Computed values

Within SevenNet-0 (machine-learned potential), purple gold (AuAl2) is found to have a K0 of 107 GPa. Within PBE+D3(BJ), In4TeSeS2 (P3m1) is found to have a lowest optical-branch frequency at the BZ center (negative for an imaginary mode) of 19.32 cm^-1. TiSnSr2O6 (Fm-3m) was studied in HSE06 hybrid DFT, where its calculated lowest direct bandgap equals 4.889 eV. Within vdW-DF-C09, GaBP2 (P3m1) is found to have a lowest optical-branch frequency at the BZ center (negative for an imaginary mode) of 111.0 cm^-1. Within DFT (PBEsol), dicobalt germanide (Pnma) (ε_biax = -2% in the (010) plane) (remark: doubtful) is found to have a strain energy per atom of 10.19 meV atom⁻¹. Within PET-OMat-S (machine-learned potential), TaNb (P4/nmm) (P4/nmm order with 50% unlike pairs) is found to have a volume per atom of 18.3 A^3/atom. Na4B2O5 (C2/c) (ε_biax = +1% in the (100) plane) was studied in r2SCAN meta-GGA, where its calculated energy band gap equals 4.20 eV. Within DFT (PBE), rhombohedral barium titanium oxide ([0001] axis strained by +2%, remaining dimensions unchanged) (remark: without LO-TO splitting) is found to have a top zone-centre optical mode of 564 cm^-1. In experiments on unstrained BaTiO3 (R3m), the highest zone-centre phonon is 522 cm⁻¹ (single crystal, Raman scattering). LiCoPO4 (I-4) was studied in DFT (PBE), where its highest spin moment of any atom equals 2.701 Bohr magnetons. In the lab, LiCoPO4 (Pnma) shows an ordered moment of 3.54 μB (for Co, at a low temperature, by neutron diffraction, on a single crystal). Within PBE+D3, Al2In2Na3K (P-4m2) (+0.5% strain applied along the [110] axis) is found to have a density of states within about 0.2 eV of the Fermi energy of 0.199 states/eV per atom. Within r2SCAN meta-GGA, Pb2OF2 (C2/m) (with the lattice vectors of Sn2OF2) is found to have an electron effective mass of 0.53 m_e. A sheet of SnZnSSe was studied in DFT (PBEsol) (remark: doubtful), where its E_vac − E_VBM equals 4.90 eV. Within DFT (PBE), KLiBi2O6 (R32) is found to have a calculated energy band gap of 0.28 eV. Within PET-OMAD-S (machine-learned potential), hcp titanium is found to have a volume per atom of 16.7 A^3/atom. In the lab, it shows a volume of 17.64 Å³/atom (diffraction). Ni2CoSi6 (Immm) ([010] axis strained by +2%, remaining dimensions unchanged) was studied in DFT-LDA, where its density of states within about 0.2 eV of the Fermi energy equals 0.163 states/eV per atom. Within rigid-ion Morse (force field), SnGeO4 (Cmmm) (+1% biaxial strain in the (001) plane) is found to have a volume per atom of 10.8 A^3/atom. Within DFT (PBEsol), Zn3CdSO3 (Pm) (ε_biax = +0.75% in the (001) plane) (remark: without LO-TO splitting) is found to have a top zone-centre optical mode of 527 cm^-1. RuIr2NbO8 (Imm2) was studied in DFT-LDA, where its density of states within about 0.4 eV of the Fermi energy equals 0.401 states/eV per atom. NbPb2LuO6 (P4/mmm) was studied in HSE06 hybrid DFT, where its calculated energy band gap equals 2.24 eV. Within r2SCAN meta-GGA, MnPtAs (P-62m) (no spin) (remark: doubtful) is found to have a density of states within about 0.4 eV of the Fermi energy of 1.534 states/eV per atom. SnPb (Pm-3m) was studied in r2SCAN meta-GGA, where its mass per unit volume equals 9.309 g cm⁻³, its average nearest-neighbour interatomic distance equals 3.355 Å, its lattice constant a equals 3.874 Å and its minimum nearest-neighbour distance for Pb equals 3.355 Å. Within MACE-MPA-0 (machine-learned potential), wurtzite zinc(II) selenide (P63mc) (-0.8% strain applied along the [0001] axis) is found to have a strain energy per atom of 0.460 meV atom⁻¹ and a σ_uniaxial (tensile > 0) of -0.775 GPa. ZnHgFeCr (P4mm) (P = 4 GPa) was studied in MS2 (remark: not the ground state), where its total magnetic moment per atom equals 1.38 μ_B/atom. A sheet of HfVSiGeTe8 was studied in DFT (PBE), where its total magnetic moment per atom equals 0.08 μ_B/atom. Within PET-MAD-S 1.6+D3(BJ) (machine-learned potential), KNbO3 (Pm-3m) (+2% biaxial strain in the (001) plane) (remark: without LO-TO splitting) is found to have a top zone-centre optical mode of 458 cm^-1. As measured, unstrained KNbO3 (cubic, Pm-3m) has a highest zone-centre phonon of 815 cm⁻¹ (1180 K, LO3 mode, IR reflectance). Within PET-MAD-S 1.6 (machine-learned potential), NbTi5 (Pmmm) (remark: doubtful: it relaxed to a cell whose proportions differ from the given one's by over 8%) is found to have a volume per atom of 17.6 A^3/atom. Within DFT (PBE), CeCu2Ge2 (I4/mmm) (+1.5% biaxial strain in the (001) plane) is found to have a calculated energy band gap of 0.00 eV. Experiment gives unstrained CeCu2Ge2 (I4/mmm) a band gap of 0 eV (a metal, no gap). Within DFT (PBEsol), PdPtS2 (P-3m1) is found to have a ΔEf of -0.18 eV per atom. B2 AgY was studied in SCAN, where its calculated energy band gap equals 0.00 eV. Experiment gives it a band gap of 0 eV (B2 (CsCl type), a metal, no gap). Nb2CaBaO6 (P4/mmm) ((110) biaxial strain, ε∥ = +1.5%, ε⊥ = 0) was studied in PET-OMat-S (machine-learned potential), where its strain energy per atom equals 6.883 meV atom⁻¹ and its direction-averaged in-plane stress σip (positive for tension) equals 5.163 GPa. Within DFT (PBE), Y3Sc4InN8 (Pm) (at 3 GPa) is found to have a calculated lowest direct bandgap of 0.478 eV. Hg3Te2S (P-3m1) (with the lattice vectors of In3Te2S) was studied in DFT (PBEsol) (remark: doubtful), where its density of states within about 0.2 eV of the Fermi energy equals 0.499 states/eV per atom.